DFT results

When Pb2ZrTiO6 (PZT 50/50) (Pmm2, No. 25) (shear strain of +1.12% between the [100] and [001] directions) is calculated with MACE-MPA-0 (machine-learned potential), the E(ε) − E(0) is 0.092 meV per atom and the shear stress is 0.185 GPa.
When Al2Ru (I4/mmm, No. 139) (+1% equibiaxial strain in (001)) is calculated with MACE-MPA-0 (machine-learned potential), the E(ε) − E(0) is 2.667 meV per atom and the mean in-plane stress (negative in compression) is 3.038 GPa.
When a 2D form of Pt2S3Se3Sn is calculated with PBE+D3(BJ) (remark: doubtful), the E_vac − E_CBM is 5.31 eV.
When AuGa2 (Fm-3m, No. 225) is calculated with DFT (LDA), the electronic density of states near the Fermi level (within about 0.2 eV) is 0.297 states/eV per atom, the average vF is 11.64 10⁵ m/s, the Voigt–Reuss–Hill shear modulus is 18.13 GPa, the Young's modulus E in the Hill approximation is 51.31 GPa, the C11 is 116.2 GPa and the C12 is 92.20 GPa.
When AgCrSeTe (R3m, No. 160) (-3% equibiaxial strain in (0001)) is calculated with optB88-vdW, the electronic density of states near the Fermi level (within about 0.2 eV) is 0.491 states/eV per atom, the average vF is 3.548 10⁵ m/s, the spin polarization ratio near the Fermi energy is 95.67 %, the maximum local spin moment is 3.173 μB, the E(ε) − E(0) is 8.020 meV per atom and the mean in-plane stress (negative in compression) is -1.312 GPa.
We ran PBE+D3(BJ) on SSb4SeTe4 (C2/m, No. 12) and found that its atomic volume is 29.2 Å³ per atom.
We ran rVV10 on Te3Y4 (R-3m, No. 166) and found that its electronic density of states near the Fermi level (within about 0.2 eV) is 0.697 states/eV per atom.
We ran MACE-MPA-0 (machine-learned potential) on C2K2O6Sr (R-3m, No. 166) and found that its Voigt–Reuss–Hill shear modulus is 19.72 GPa, its Young's modulus E in the Hill approximation is 50.73 GPa, its C11 is 100.4 GPa, its C12 is 37.21 GPa, its C13 is 20.72 GPa and its C33 is 40.80 GPa.
We ran rigid-ion Morse (force field) on ScAlO3 (scandium aluminate) (Cm, No. 8) and found that its atomic volume is 11.2 Å³ per atom. When ScAlO3 (Pnma) is measured, the volume is 9.30 Å³/atom (293 K, diffraction).
We ran DFT-PBE on zinc-blende CdS (F-43m) (-0.5% biaxial strain in the (001) plane) and found that its E(ε) − E(0) is 0.260 meV per atom and its mean in-plane stress (negative in compression) is -0.237 GPa.
When SnMoS2Se2 (P3m1) (-0.8% biaxial strain in the (0001) plane) is calculated with PBE+D3(BJ), the calculated VBM–CBM gap is 0.00 eV.
We ran HSE06@PBE on Ge5N8Si (Pm, No. 6) (+1% [001] uniaxial strain) and found that its calculated VBM–CBM gap is 3.67 eV.
When HfO8Si2Zr (I-4m2, No. 119) is calculated with DFT-PBE, the calculated minimum direct band gap is 5.193 eV.
We ran rVV10 on CoNiSi (Pnma, No. 62) and found that its atomic volume is 11.0 Å³ per atom.
When awaruite (FeNi3) is calculated with DFT-PBEsol, the magnetic moment is 1.19 μB per atom. In the lab, it shows a saturation moment per atom of 1.2 μB (Cu3Au type, ordered, approximate).
When MnNiZn2Te4 (Pmm2) (-2% biaxial strain in the (001) plane) is calculated with DFT-PBE (remark: doubtful), the largest Zn–ligand distance in the first coordination shell is 2.668 Å and the perpendicular strain ε⊥ along the (001) normal is 2.857 %.
When InAlO3 (P63/mmc) (at 1.5 GPa) is calculated with SevenNet-0+D3(BJ) (machine-learned potential), the atomic volume is 11.0 Å³ per atom.
When perovskite barium zirconium sulfide is calculated with DFT-r2SCAN, the atomic volume is 24.8 Å³ per atom.
We ran PET-MAD-S 1.6 (machine-learned potential) on GaInS2 (I222, No. 23) and found that its heat of formation is -0.58 eV atom⁻¹.
When FeGaO3 (R3c, No. 161) (in the unit cell of InFeO3) is calculated with DFT-PBEsol, the calculated VBM–CBM gap is 0.30 eV. Experimentally, FeGaO3 (rhombohedral, R3c) has a band gap of 2.26 eV (film, nanostructure, UV-vis absorption).
We ran MACE-MPA-0 (machine-learned potential) on As4MgSi2Zn (I-4, No. 82) (under uniaxial strain of -3.6% in the [110] direction, other dimensions fixed) and found that its E(ε) − E(0) is 11.16 meV per atom and its uniaxial normal stress (compression negative) is -4.359 GPa.
When H4NF (P63mc) is calculated with PBE+D3, the bulk modulus is 35 GPa.
We ran PBE+U on CaCoF6K (P1, No. 1) and found that its maximum local spin moment is 3.270 μB.
When Ga2AlAs2Sb (I-4m2) is calculated with DFT-PBE (remark: doubtful: the gap is so narrow that the bands may be crossed or inverted), the calculated minimum direct band gap is 0.129 eV.